Calculated properties

Cu3NbO4 (110) (I-42m), alternative termination by DFT-r2SCAN (remark: perhaps lowered by a distortion) -> surface energy 0.52 J/m²
TiSi39C40 (Cm) by OFR2 -> formation energy -0.24 eV per atom
Al3Si2As3 (Pmn21), carriers: holes by HSE06 with spin-orbit coupling where it matters, at 300 K -> density-of-states mass of the holes in HSE06 0.81 mₑ
ScTaCo2Sb2 (I-42d) by DFT-r2SCAN -> magnetic moment 0.00 μB per atom
Cu6ZnO8 (Fm-3m) by DFT-r2SCAN (remark: the magnetic order is undecided) -> largest atomic moment 0.46 μB, magnetisation 0.12 T, size of the spin polarisation at Fermi level 51 %, lead of parallel spins over the best other order -10 meV per magnetic atom
KSc6Hf2N9 (P-3m1) by DFT-r2SCAN -> density 6.00 g/cm³, energy above competing phases 1 meV/atom, cohesive energy 6.49 eV/atom
lanthanum(III) molybdate (La2Mo3O12) (C2/c) by r²SCANh -> volume 15.1 Å³ per atom; vs lab value: volume = 15.21 Å³/atom (diffraction)
Sr4HfIr2TaO12 (R-3) by DFT-r2SCAN -> largest atomic moment 0.23 μB, magnetisation 0.05 T, size of the spin polarisation at Fermi level 90 %, lead of parallel spins over the best other order 15 meV per magnetic atom
Sn2SiS4 (P21/c) by r²SCAN+rVV10 -> bulk modulus 18 GPa
ZrNiSb (Pnma), compare: mixture by DFT (LDA) -> volume in LDA 16.96 Å³ per atom, formation energy in LDA -0.721 eV per atom
Ti4SiB6 (P-6m2) by DFT-r2SCAN -> formation energy -1.01 eV per atom
Pb2InTe2Br (P21/m) by r²SCAN+rVV10 -> volume 33.2 Å³ per atom
CsSi3P2 (C2/m) by r²SCAN+rVV10 -> density 3.24 g/cm³, energy above competing phases 21 meV/atom, cohesive energy 4.06 eV/atom
InGaAs2 (110) (Pmn21) by r²SCAN+rVV10 -> ionization energy 5.12 eV
LiC6 (P6/mmm) by DFT-r2SCAN -> formation energy -0.03 eV per atom
K15N16O16ClF32 (Cm) by r²SCANh -> density 2.22 g/cm³, energy above competing phases 13 meV/atom
RuTa2O6 (P42/mnm) by DFT-r2SCAN -> calculated least direct gap 1.11 eV
Sr2BN2Cl (Pnma) by DFT-r2SCAN -> formation energy -1.71 eV per atom
CoIr (001) (Pmma), slab: large by DFT-r2SCAN -> adsorption energy of H2O by r2SCAN -0.69 eV, adsorption energy of NH3 by r2SCAN -1.12 eV, adsorption energy of H2O less that of NH3 by r2SCAN 0.43 eV
Ca2MnAl2GeSi2 (P3m1) by DFT-r2SCAN -> volume 21.8 Å³ per atom
Ba8O(O2)7 (P4/nmm) by DFT-r2SCAN -> calculated band gap 1.80 eV
WAsPSe2 (P3m1), H interstitial by r²SCAN+rVV10, against HSE06's band edges -> defect's donor level, below the conduction-band bottom 0.71 eV, defect's acceptor level, above the valence-band top 0.61 eV, defect's deepest level, from the nearer band edge 0.61 eV, formation energy of interstitial H⁺ at the valence-band top 1.11 eV
LaBi7Sc8O24 (R3) by DFT-r2SCAN -> volume 13.7 Å³ per atom
Zr4C3As (P63/mmc) by DFT-r2SCAN -> formation energy -1.08 eV per atom
Sc2TiWN5H (P1) by DFT-r2SCAN -> shear modulus 145 GPa, Young's modulus 353 GPa
Y4N2Te3 (C2/m) by DFT-r2SCAN -> bulk modulus 48 GPa
Sr2SmNbO6 (P21/c) by DFT-r2SCAN (remark: 4f moments left out) -> magnetic moment 0.00 μB per atom
CdGa2SiP4 (Pmn21) by DFT-HSE06 -> calculated least direct gap 2.17 eV, calculated band gap with spin-orbit coupling 2.16 eV
lanthanum lutetium oxide (LaLuO3) (Cm) by DFT-r2SCAN -> shear modulus 56 GPa, Young's modulus 149 GPa
Ti3W2NiCu3 (I4mm) by DFT-r2SCAN -> formation energy -0.18 eV per atom
RaMg2Sb2 (P-3m1) by DFT-HSE06 -> calculated band gap 1.42 eV
GaTh2GeTe2 (Immm) by DFT-r2SCAN -> formation energy -1.06 eV per atom